DFT results

Co3NiSe4S4 [C2/m, #12] by HSE06 → calculated E_gap 0.00 eV
IrRh6Zn [P4/mmm] by HSE06 → calculated E_gap 0.00 eV
FeSeO [P21/c] by r²SCAN → calculated E_gap 1.06 eV
Ba2AsH [P4/nmm, #129] by GW (G₀W₀@HSE06) → calculated E_gap 1.59 eV
InGaAl5P7 [R3m], -1% biaxial strain in the (0001) plane by revPBE0 → calculated E_gap 2.43 eV
CuInSeS [P-4, #81] by HSE06 → calculated E_gap 0.98 eV; vs expt.: CuInSeS (alloy, I-42d): band gap = 1.2 eV
CdSnSi2O7 [C2] by HSE06 → calculated E_gap 4.65 eV
Zn8Se3Te5 [P3m1] by PBEsol → calculated E_gap 0.53 eV